Ruddlesden-Popper Sr2TiO4 (space group I4/mmm), at 4 GPa by PBEsol -> atomic volume 13.1 Å³/atom [experiment: Sr2TiO4 (I4/mmm) at ambient pressure: volume 13.58 Å³/atom (diffraction)]
Zr2Al (space group #140) by SevenNet-l3i5 (machine-learned potential) -> atomic volume 21.1 Å³/atom
PtPdAu6 (space group #123), (001) in-plane biaxial strain of +1.2% by PBE -> atomic volume 17.3 Å³/atom
ordered TiGe0.5Si1.5 (space group #5), (001) in-plane biaxial strain of -4.5% by PET-OMat-S (machine-learned potential) -> atomic volume 13.6 Å³/atom
AlGa5N6 (space group #156) by LDA -> atomic volume 10.9 Å³/atom
marcasite iron disulfide (space group #58) by PBE -> atomic volume 13.5 Å³/atom [experiment: volume 13.61 Å³/atom (diffraction)]
BiSb3Te6 (space group #160), uniaxial strain ε = +1.2% along [1-100] by PET-MAD-S 1.6+D3(BJ) (machine-learned potential) -> atomic volume 33.5 Å³/atom
CdSbTe3 (space group #12) by PBE+D3(BJ) -> atomic volume 32.8 Å³/atom
L12 TiZn3 by PBEsol -> atomic volume 14.3 Å³/atom [experiment: volume 15.20 Å³/atom (diffraction)]
Cs2LiInBr6 (space group #225), pressure: 1.5 GPa by PBE -> atomic volume 31.2 Å³/atom
TbNi8Si3 (space group #15) by PBE -> atomic volume 12.3 Å³/atom
Ba2ZrSnO6 (space group P4/mmm), at 3 GPa by CHGNet 0.3.0 (machine-learned potential) -> atomic volume 14.7 Å³/atom
ordered In0.25Ga0.75N (space group #156), uniaxial strain ε = -2% along [0001] by GFN1-xTB (tight binding) -> atomic volume 13.8 Å³/atom
ordered In0.8Ga0.2As0.2Sb0.8 (space group #166), pressure: 1 GPa by LDA -> atomic volume 24.8 Å³/atom
SnSi2CGe2 (space group Cm) by PET-OMAD-S (machine-learned potential) -> atomic volume 18.6 Å³/atom
platinum dibismuthide (PtBi2) (space group #139) by PBE+D3(BJ) -> atomic volume 24.2 Å³/atom [experiment: PtBi2 (Pa-3): volume 25.09 Å³/atom (diffraction)]
Rb2NiP2 (space group #63) by PBE -> atomic volume 27.5 Å³/atom
CaMgO4 (space group #14) by MACE-MPA-0+D3(BJ) (machine-learned potential) -> atomic volume 11.3 Å³/atom
PbSi2Ge3 (space group #21), (010) in-plane biaxial strain of -3% by PET-OMAD-S (machine-learned potential) -> atomic volume 23.4 Å³/atom
Ta2CrMoP4 (space group #156) by r²SCAN -> atomic volume 14.6 Å³/atom
ordered AlAs0.5Sb0.5 (space group #160) by PBE -> atomic volume 26.9 Å³/atom
ordered Ge0.5Si0.5O2 (space group #31), (001) in-plane biaxial strain of +1.6% by MACE-MPA-0 (machine-learned potential) -> atomic volume 9.0 Å³/atom
Ta2CrSi6 (space group #21) by PET-OMat-S (machine-learned potential) -> atomic volume 13.9 Å³/atom
SrZn13 (space group #226), (001) in-plane biaxial strain of -1% by MACE-MPA-0 (machine-learned potential) -> atomic volume 16.4 Å³/atom [experiment: unstrained SrZn13 (Fm-3c): volume 16.37 Å³/atom (diffraction)]
PrFe3Ni (space group Pnma) by PBE -> atomic volume 16.2 Å³/atom
sodium lanthanum titanate (NaLaTi2O6) (space group #225), pressure: 3 GPa by r²SCAN -> atomic volume 11.5 Å³/atom
Mg2AsO5 (space group #58) by SevenNet-0 (machine-learned potential) -> atomic volume 13.7 Å³/atom
MnFePt6 (space group Fm-3m) by PBEsol -> atomic volume 14.5 Å³/atom
Mg2GaAl3O8 (space group Cm), +1.2% uniaxial strain along [010] by PBEsol -> atomic volume 10.1 Å³/atom
iridium (Ir) by rev-vdW-DF2 -> atomic volume 14.3 Å³/atom [experiment: volume 14.15 Å³/atom (diffraction)]
BaPbZr2O6 (space group P4/mmm), at 6 GPa by SevenNet-0+D3(BJ) (machine-learned potential) -> atomic volume 14.4 Å³/atom
triiron nitride (Fe3N) (space group #182) by PBEsol -> atomic volume 9.7 Å³/atom [experiment: volume 10.58 Å³/atom (diffraction)]